DFT results

ordered Mg0.5Cd0.25Zn0.25O [No. 166]
functional: HSE06+BSE
index of refraction at 589 nm (excitons included): 2.041

ordered RbCl0.25Br0.75 [No. 221], -2.4% uniaxial strain along [110]
functional: HSE06+BSE
index of refraction at 589 nm (excitons included): 1.762

Mg2ZnO3 [No. 71], at 8 GPa
functional: HSE06+BSE
index of refraction at 589 nm (excitons included): 1.935

ordered Ga0.5Al0.5N [No. 160]
functional: HSE06+BSE
index of refraction at 589 nm (excitons included): 2.380

GaAl4N5 [I-4]
functional: HSE06+BSE
index of refraction at 589 nm (excitons included): 2.176

Rb2Cd2F4BrCl [I4mm]
functional: HSE06+BSE
index of refraction at 589 nm (excitons included): 1.725

B1 aluminum nitride, -3.6% biaxial strain in the (001) plane, other dimensions held
functional: HSE06+BSE
index of refraction at 589 nm (excitons included): 2.314
observed: unstrained AlN (wurtzite, P63mc): refractive index 2.2 (300 K)

MgInAlO4 [R3m], +2% uniaxial strain along [0001], other dimensions held
functional: HSE06+BSE
index of refraction at 589 nm (excitons included): 1.909

bixbyite gallium(III) oxide
functional: HSE06+BSE
index of refraction at 589 nm (excitons included): 1.953
observed: Ga2O3 (C2/m): refractive index 1.92 (at 589 nm)

CaPbHf2O6 [Imm2]
functional: HSE06+BSE
index of refraction at 589 nm (excitons included): 2.427

spinel magnesium orthogermanate, +1% biaxial strain in the (001) plane
functional: HSE06+BSE
index of refraction at 589 nm (excitons included): 1.848
observed: unstrained Mg2GeO4 (Fd-3m): refractive index 1.769 (powder, at 589 nm, grain immersion in white light)

Si2AsN3 [P21]
functional: G0W0+BSE
index of refraction at 589 nm (excitons included): 2.911

CdSiN2 [I-42d]
functional: G0W0+BSE
index of refraction at 589 nm (excitons included): 2.409

ZrO2 [P42/nmc]
functional: HSE06+BSE
index of refraction at 589 nm (excitons included): 2.310
observed: ZrO2 (tetragonal, P42/nmc): refractive index 2.05 (film, visible region, approximate)

beta-yttrium pyrosilicate [No. 12], +1.5% biaxial strain in the (100) plane, other dimensions held
functional: HSE06+BSE
index of refraction at 589 nm (excitons included): 1.846
observed: unstrained Y2Si2O7 (phase not stated): refractive index 1.731 (at 589 nm, least principal value)

α-silicon nitride [No. 159], +1.5% biaxial strain in the (11-20) plane
functional: HSE06+BSE
index of refraction at 589 nm (excitons included): 2.108
observed: unstrained Si3N4 (α, P31c): refractive index 2.1 (single crystal)

ordered Cs0.5K0.5Br0.5I0.5 [No. 160]
functional: HSE06+BSE
index of refraction at 589 nm (excitons included): 1.884

4H-silicon carbide, -1.2% biaxial strain in the (0001) plane
functional: HSE06+BSE
index of refraction at 589 nm (excitons included): 2.635
observed: unstrained SiC (4H, P63mc): refractive index 2.7 (298 K)

CdBr2 [P3m1]
functional: HSE06+BSE
index of refraction at 589 nm (excitons included): 2.228
observed: CdBr2 (R-3m): refractive index 2.027 (at 589 nm, middle principal value)

ordered Ga0.5Al0.5BN2 [No. 38], +0.8% biaxial strain in the (001) plane
functional: HSE06+BSE
index of refraction at 589 nm (excitons included): 2.295

ordered Rb0.5Li0.5Br [No. 71], at 4.5 GPa
functional: HSE06+BSE
index of refraction at 589 nm (excitons included): 1.886

ordered Sr0.5Ca0.5O [No. 141]
functional: HSE06+BSE
index of refraction at 589 nm (excitons included): 1.935

perovskite lanthanum yttrium oxide
functional: G0W0+BSE
index of refraction at 589 nm (excitons included): 2.008

Cu2ZnI4 [No. 121]
functional: G0W0+BSE
index of refraction at 589 nm (excitons included): 2.511